VFeC in P3m1 by GGA-PBEsol => lattice constant a 2.856 Å, lattice constant c 4.166 Å, density 6.704 g/cm³, mean distance to the nearest neighbour 1.928 Å, shortest distance from C to its first shell of neighbours 1.894 Å, longest distance from C to its first shell of neighbours 1.995 Å
Bi₂FeAlO₆ in #146, -1.5% axial strain in the [0001] direction by GGA-PBEsol (remark: not the ground state) => lattice constant a 5.487 Å, lattice constant c 13.35 Å, density 8.538 g/cm³, mean distance to the nearest neighbour 1.999 Å, shortest distance from Al to its first shell of neighbours 1.885 Å, longest distance from Al to its first shell of neighbours 1.964 Å
CuInSSe in #25 by GGA-PBEsol => lattice constant a 3.992 Å, lattice constant b 4.006 Å, lattice constant c 5.605 Å, density 5.361 g/cm³, mean distance to the nearest neighbour 2.371 Å, shortest distance from Se to its first shell of neighbours 2.415 Å
La₃Ag in #194, 2 GPa by GGA-PBEsol => lattice constant a 7.056 Å, lattice constant c 5.126 Å, density 7.883 g/cm³, mean distance to the nearest neighbour 3.197 Å, shortest distance from Ag to its first shell of neighbours 3.197 Å, longest distance from Ag to its first shell of neighbours 3.530 Å
ordered Ag₂Se₀.₅Te₀.₅ in #7, 1.5 GPa by r²SCAN => lattice constant a 7.806 Å, lattice constant b 4.382 Å, lattice constant c 8.891 Å, density 8.301 g/cm³, mean distance to the nearest neighbour 2.752 Å, shortest distance from Te to its first shell of neighbours 2.765 Å
Zn₃InAlO₆ in #160, biaxial ε_∥ = -3%, (0001) plane by GGA-PBEsol => lattice constant a 3.156 Å, lattice constant c 42.43 Å, density 5.908 g/cm³, mean distance to the nearest neighbour 1.941 Å, shortest distance from Zn to its first shell of neighbours 1.954 Å, longest distance from Zn to its first shell of neighbours 1.965 Å
HgZnSeTe in R3m by GGA-PBE => lattice constant a 4.405 Å, lattice constant c 21.46 Å, density 6.529 g/cm³, mean distance to the nearest neighbour 2.588 Å
SnVMoSe6 in P3m1 by rev-vdW-DF2 => lattice constant a 3.561 Å, lattice constant c 18.14 Å, density 6.165 g/cm³, mean distance to the nearest neighbour 2.596 Å
SrRu₂SnO₆ in #123, 8 GPa by LDA => lattice constant a 3.836 Å, lattice constant c 7.627 Å, density 7.463 g/cm³, mean distance to the nearest neighbour 2.067 Å
ordered InBr₀.₅I₀.₅ in #8, biaxial ε_∥ = +1%, (001) plane by LDA => lattice constant a 15.27 Å, lattice constant b 4.591 Å, lattice constant c 12.85 Å, density 5.795 g/cm³, mean distance to the nearest neighbour 3.069 Å, shortest distance from Br to its first shell of neighbours 2.978 Å
IrCu5 in R-3m, at 1.5 GPa by GGA-PBEsol => lattice constant a 4.287 Å, lattice constant c 14.50 Å, density 11.01 g/cm³, mean distance to the nearest neighbour 2.376 Å, shortest distance from Cu to its first shell of neighbours 2.340 Å, longest distance from Cu to its first shell of neighbours 2.532 Å
Ga2AlN3 in Immm, -1% uniaxial strain along [100] by GGA-PBEsol => lattice constant a 2.918 Å, lattice constant b 4.187 Å, lattice constant c 8.836 Å, density 6.413 g/cm³, mean distance to the nearest neighbour 2.056 Å, shortest distance from N to its first shell of neighbours 2.038 Å
GaAl₂N₃ in #36, biaxial ε_∥ = -1.6%, (001) plane by GGA-PBEsol => lattice constant a 3.087 Å, lattice constant b 16.02 Å, lattice constant c 5.104 Å, density 4.362 g/cm³, mean distance to the nearest neighbour 1.881 Å, shortest distance from Ga to its first shell of neighbours 1.921 Å
Na₃Cl₂I in #164, biaxial ε_∥ = +0.8%, (0001) plane by GGA-PBE => lattice constant a 4.260 Å, lattice constant c 10.28 Å, density 2.741 g/cm³, mean distance to the nearest neighbour 2.960 Å, shortest distance from Na to its first shell of neighbours 2.917 Å, longest distance from Na to its first shell of neighbours 3.173 Å
silica (SiO₂) in #70, +2.4% axial strain in the [001] direction by GGA-PBEsol => lattice constant a 4.691 Å, lattice constant b 9.394 Å, lattice constant c 15.15 Å, density 2.390 g/cm³, mean distance to the nearest neighbour 1.618 Å, shortest distance from O to its first shell of neighbours 1.613 Å; vs experimental value: unstrained SiO2 (phase not stated): density 2.65 g/cm³ (crystalline)
alpha-selenium monobromide, biaxial ε_∥ = +0.8%, (010) plane by rev-vdW-DF2 => lattice constant a 15.28 Å, lattice constant b 6.356 Å, lattice constant c 4.762 Å, density 4.563 g/cm³, mean distance to the nearest neighbour 2.401 Å, shortest distance from Br to its first shell of neighbours 2.465 Å; vs experimental value: SeBr (Aea2): a = 14.069, b = 6.744, c = 5.309 Å (diffraction, on the paper's own axes)
Ge₂As₂Te₅ in #164, 0.5 GPa by rev-vdW-DF2 => lattice constant a 4.139 Å, lattice constant c 16.55 Å, density 6.311 g/cm³, mean distance to the nearest neighbour 2.910 Å, shortest distance from Ge to its first shell of neighbours 2.950 Å, longest distance from Ge to its first shell of neighbours 2.974 Å; vs experimental value: Ge2As2Te5 (trigonal, P-3m1) at ambient pressure: a = 4.084, c = 17.01 Å, density 6.3 g/cm³ (X-ray density)
FeB-type titanium monosilicide in #62, -1.2% axial strain in the [010] direction by GGA-PBE => lattice constant a 6.569 Å, lattice constant b 3.603 Å, lattice constant c 5.015 Å, density 4.250 g/cm³, mean distance to the nearest neighbour 2.480 Å, shortest distance from Si to its first shell of neighbours 2.394 Å; vs experimental value: TiSi (Pnma): a = 6.55, b = 3.64, c = 4.99 Å (published cell of synthetic TiSi, on the paper's own axes); unstrained TiSi (Pnma): density 4.32 g/cm³ (X-ray)
SiGe in Pmma by GGA-PBE => lattice constant a 3.963 Å, lattice constant b 3.973 Å, lattice constant c 5.609 Å, density 3.787 g/cm³, mean distance to the nearest neighbour 2.410 Å
InSbSe₂Te in #160, biaxial ε_∥ = +2%, (0001) plane by PBE+D3(BJ) => lattice constant a 4.204 Å, lattice constant c 27.35 Å, density 6.215 g/cm³, mean distance to the nearest neighbour 2.872 Å, shortest distance from Se to its first shell of neighbours 2.829 Å, longest distance from Se to its first shell of neighbours 3.017 Å
WSnSe₄ in #187, biaxial ε_∥ = -1.2%, (0001) plane by rev-vdW-DF2 => lattice constant a 3.466 Å, lattice constant c 13.13 Å, density 7.516 g/cm³, mean distance to the nearest neighbour 2.651 Å, shortest distance from Se to its first shell of neighbours 2.581 Å, longest distance from Se to its first shell of neighbours 2.722 Å
MnZn₃SeTe₃ in #38, 2 GPa by GGA-PBEsol => lattice constant a 4.210 Å, lattice constant b 8.303 Å, lattice constant c 11.85 Å, density 5.714 g/cm³, mean distance to the nearest neighbour 2.513 Å, shortest distance from Te to its first shell of neighbours 2.569 Å
ordered In₀.₂₅Ga₀.₇₅Se₀.₅S₀.₅ in #156, 1 GPa by PBE+D3(BJ) => lattice constant a 3.731 Å, lattice constant c 15.63 Å, density 4.812 g/cm³, mean distance to the nearest neighbour 2.452 Å, shortest distance from Se to its first shell of neighbours 2.463 Å, longest distance from Se to its first shell of neighbours 2.465 Å
InPS4 in I-4 by GGA-PBE => lattice constant a 5.849 Å, lattice constant c 9.144 Å, density 2.910 g/cm³, mean distance to the nearest neighbour 2.137 Å, shortest distance from S to its first shell of neighbours 2.060 Å, longest distance from S to its first shell of neighbours 2.060 Å; vs experimental value: a = 5.59 Å (tetragonal), density 3.16 g/cm³ (tetragonal)